Task: estimate the PET-OMAD-S (machine-learned potential) result for ordered Al$_{0.5}$Ga$_{0.5}$P (space group P$\bar{4}$m2) (1 + 1 superlattice).
Answer: volume 20 Å³/atom

Q: What does SevenNet-0 (machine-learned potential) give for CsCl-type LiAg (space group Pm-3m)?
A: The volume is 16 Å³/atom.
In experiments on it, the volume is 15.90 Å³/atom (diffraction).